Computed values

beta-cristobalite silica (No. 122) by GGA-PBEsol => atomic volume 15.3 Å3/atom; vs expt.: SiO2 (P3221): volume = 13.03 Å³/atom (diffraction)
tetragonal TiPtAl5 (No. 123) by mBEEF => atomic volume 16.1 Å3/atom
cubic Pt4Al3Sn5 (No. 215) by r²SCAN-L => atomic volume 20.6 Å3/atom
monoclinic CsBeAs (No. 12) by GGA-PBEsol => static dielectric constant 10.5
VPd2Au (P4/mmm), -0.75% uniaxial strain along [100] by r²SCAN => electronic density of states near the Fermi level (within about 0.2 eV) 0.830 states/eV per atom, mean magnitude of the group velocity on the Fermi surface 4.348 10⁵ m/s, elastic strain energy 0.632 meV atom⁻¹, σ (uniaxial, tension positive) -1.819 GPa
rutile germanium dioxide (No. 136), uniaxial strain ε = -2% along [110] by HSE => computed direct gap Eg,dir 3.913 eV; vs expt.: unstrained GeO2 (rutile, P42/mnm): band gap = 4.6 eV (single crystal, spectroscopic ellipsometry)
tetragonal ordered Mg0.5Cd0.5SnP2 (No. 82) by HISS => computed bandgap energy 2.20 eV
PdNi3Ge2 (P4mm) by LDA => electronic density of states near the Fermi level (within about 0.2 eV) 0.198 states/eV per atom
orthorhombic Li2ZnCl2Br2 (No. 65) by PET-MAD-S 1.6 (machine-learned potential) => atomic volume 20.9 Å3/atom
cubic PtAg3 (No. 221), at a pressure of 2 GPa by OFR2 (remark: doubtful) => electronic density of states near the Fermi level (within about 0.2 eV) 0.278 states/eV per atom
cubic ordered Ta0.75Nb0.25NiGa (No. 215) by GGA-PBEsol => B0 181 GPa
trigonal TeSbBr (No. 156) by PBE0 => computed direct gap Eg,dir 1.980 eV